CdZn2S2Se [P3m1], (11-20) surface, 3.9 Å film; PBEsol; surface energy σ: 0.29 J/m^2
CaCrF4 [I4/mcm], substitutional oxygen impurity at the fluorine site, 1 in 16; LDA; net spin magnetization integrated over the cell: 15 μB; highest spin moment of any atom: 3.975 μB
BaN2 [C2/c]; PBEsol; unit-cell parameter a: 7.059 Å; lattice parameter b: 4.356 Å; cell length c: 7.169 Å; mass density: 5.153 g/cc; mean distance to the closest neighbouring atom: 1.684 Å; lattice angle β of the conventional cell: 104.8 degrees [measured: a = 7.175, b = 4.396, c = 7.239 Å (powder neutron diffraction, on the paper's own axes)]
WTaO4 [P-421m], Cl substituting for O (next to 2 Ta and 1 W), 1 in 16; PBE; substitution energy: 3.45 eV